First-principles data

Crystal  Symmetry  Case  Method  Remark  Average volume per atom [A^3/atom]  measured
NbWMo5  #42  -0.8% strain applied along the [001] axis  DFT (PBEsol)  -  15.6  -
Pb7S4Se3  #166  R-3m-ordered, unlike-pair fraction 14%  DFT (PBE)  -  28.8  -
α-Mg  -  -  EAM (force field)  -  23.1  volume = 23.79 Å³/atom (diffraction)
Ca3SeTe2  #187  -  DFT (PBEsol)  -  29.4  -
L10 AuCu  #123  biaxially strained by -1% in the (001) plane  PET-OMat-S (machine-learned potential)  -  14.8  unstrained AuCu (P4/mmm): volume = 14.39 Å³/atom (diffraction)
L12 YIn3  -  -  MACE-MPA-0 (machine-learned potential)  -  25.1  volume = 24.33 Å³/atom (diffraction)
YSc2In2N5  #107  -  DFT (PBE)  -  12.9  -
Sb2Te3  R-3m  -  PBE+D3(BJ)  -  31.5  volume = 31.24 Å³/atom (diffraction)
Y2Al5In  #139  -  DFT (PBE)  -  20.3  -
zincblende BP  -  -  DFT (PBEsol)  -  11.6  volume = 11.77 Å³/atom (diffraction)
Pt3Cd3Sn2  #6  +2% strain applied along the [001] axis  PET-OMAD-S (machine-learned potential)  -  19.1  -
In4Ga4P5As3  #8  -  DFT (PBE)  -  24.6  -
ZnPtO3  #63  external pressure of 4 GPa  DFT (PBE)  -  10.4  -
In3GaSe3S  #156  -  vdW-DF-cx  -  27.5  -
LuAuSn  F-43m  +0.8% uniaxial strain along [001]  PET-OMAD-S (machine-learned potential)  -  23.7  unstrained LuAuSn (F-43m): volume = 23.58 Å³/atom (diffraction)
TiPdSi4  #38  -  DFT (PBEsol)  -  14.2  -
Ag2SeBr6  #225  -  PET-OMAD-S (machine-learned potential)  -  26.9  -
La2Se3  R-3m  -  DFT-LDA  -  31.3  -
Bi2InGaO6  P-6m2  at 1.5 GPa  PET-MAD-S 1.6 (machine-learned potential)  -  14.2  -
BiAlO3  #25  -  WC  -  12.2  -
CoAl3  #221  -  SevenNet-l3i5 (machine-learned potential)  -  13.6  -
CoNi2Si6  #71  biaxially strained by +0.75% in the (001) plane  GFN1-xTB (tight binding)  -  14.5  -
NaYBi6  #123  biaxially strained by -1% in the (001) plane  revPBE  doubtful: it relaxed to a cell whose proportions differ from the given one's by over 8%  31.7  -
Co2GeSi  #4  -1% strain applied along the [010] axis  DFT (PBE)  -  11.6  -
SrZn2Ge2  #139  -  MACE-MPA-0 (machine-learned potential)  -  20.8  -
C54 TiGe2  #70  -  PET-OMat-S (machine-learned potential)  -  16.2  volume = 15.97 Å³/atom (diffraction)
Mg2SSe  R3m  -  PW91  -  24.9  -
anatase TiO2  I41/amd  at 10 GPa  GFN1-xTB (tight binding)  -  9.4  TiO2 (I41/amd) at ambient pressure: volume = 11.35 Å³/atom (298 K, diffraction)
Y4AgHg2Cd  #166  -  r2SCAN meta-GGA  -  25.1  -
WMo3N4  #187  -  PET-OMAD-S (machine-learned potential)  -  9.9  -
MgCdZnO3  #36  -  PET-OMat-S (machine-learned potential)  -  13.7  -
In2GeGa2Te5  #160  biaxially strained by -1.5% in the (0001) plane  DFT (PBEsol)  -  26.3  -